With GGA-PBEsol, we obtain for InGaAlAs<sub>3</sub> [Fdd2] a V/N of 24.5 Å³ per atom.
With PET-OMAD-S (machine-learned potential), we obtain for Ta<sub>2</sub>VMoP<sub>4</sub> [Pm] (uniaxial strain ∥ [010]: +1%) a V/N of 14.8 Å³ per atom.
With GGA-PBE, we obtain for Sr<sub>2</sub>PbSn<sub>3</sub>O<sub>9</sub> [P4/mmm] (at 4.5 GPa) a V/N of 13.8 Å³ per atom.
Calculations on MgZnO2 [R-3m] (-1.6% uniaxial strain along [1-100]) with GGA-PBEsol yield a V/N of 9.5 Å³ per atom.
As measured, Co3B (Pnma) has a volume of 9.54 Å³/atom (diffraction). With PET-OMat-S (machine-learned potential), we obtain for tricobalt boride [P-3m1] a V/N of 9.6 Å³ per atom.
Calculations on Fe2Co [R32] (-2.25% biaxial strain in the (0001) plane) with GGA-PBEsol yield a V/N of 9.5 Å³ per atom.
Calculations on MoAl<sub>2</sub> [I4/mmm] with revPBE yield a V/N of 15.7 Å³ per atom.
As measured, GeO2 (P42/mnm) at ambient pressure has a volume of 9.22 Å³/atom (diffraction). With PET-OMat-S (machine-learned potential), we obtain for beta-quartz GeO2 [P6222] (at 6 GPa) a V/N of 15.7 Å³ per atom.